Simulation summary

[r²SCAN] monoclinic Al3MgCa2Si3P in No. 6: bulk modulus = 64 GPa
[r²SCAN] orthorhombic InO (indium(II) oxide) in No. 58: bulk modulus = 19 GPa
[r2SCANh] LaNb3O6 in P6322: calculated band gap = 2.12 eV
[r²SCAN] orthorhombic W3TaB4 in No. 44: volume = 10.5 Å³/atom
[r²SCAN] TbAlB4 in Cmmm: spin polarisation of the current, negative for the minority spin = 0.00 %
[r2SCAN+rVV10] Cs3BiSe3 in P213: bulk modulus = 12 GPa
[anisotropic Eliashberg theory in r2SCAN] Nb4CN2 in I4/mmm, spin-orbit: if heavy: superconducting temperature by anisotropic Eliashberg theory in r2SCAN, with any correction for spin-orbit coupling = 13.0 K
[GGA-PBEsol] tetragonal W2TaHfC in No. 123: shear modulus = 123 GPa, Young's modulus = 318 GPa
[r²SCAN] Cs3Al3Ti4SiO16 in P-42m: formation energy = -3.06 eV/atom
[DD-RSH-CAM with spin-orbit coupling] monoclinic ZrV2O7 (zirconium pyrovanadate) in No. 15: calculated band gap = 6.55 eV; vs experiment: ZrV2O7 (Pa-3): optical gap 2.05 eV (ceramic, 298 K, UV-vis absorption)
[r2SCAN+U] monoclinic V2FeO6 in No. 15: volume = 13.9 Å³/atom
[HSE] orthorhombic SbP (antimony monophosphide) in No. 62: calculated least direct gap = 0.60 eV
[r²SCAN] monoclinic Ir2Tb2Ge in No. 15: shear modulus = 42 GPa, Young's modulus = 115 GPa
[r2SCAN+rVV10] tetragonal PbTe2 in No. 140: volume = 33.0 Å³/atom
[HSE] PbNb2O6 in C2/c: lattice thermal conductivity along a at 300 K by the Boltzmann equation in HSE06 = 2.27 W/(m K), lattice thermal conductivity along b at 300 K by the Boltzmann equation in HSE06 = 2.76 W/(m K), lattice thermal conductivity along c at 300 K by the Boltzmann equation in HSE06 = 3.22 W/(m K), free path beyond which half of the heat is carried at 300 K by the Boltzmann equation in HSE06 = 14.3 nm, mean lattice thermal conductivity with one isotope of each element at 300 K by the Boltzmann equation in HSE06 = 2.76 W/(m K), share of the heat-carrying phonons' scattering that is by four-phonon collisions at 300 K by the Boltzmann equation in HSE06 = 9.4 %
[r2SCAN+rVV10] monoclinic ScAlO3 (scandium orthoaluminate) in No. 12: volume = 11.2 Å³/atom; vs experiment: ScAlO3 (Pnma): volume 9.30 Å³/atom (diffraction)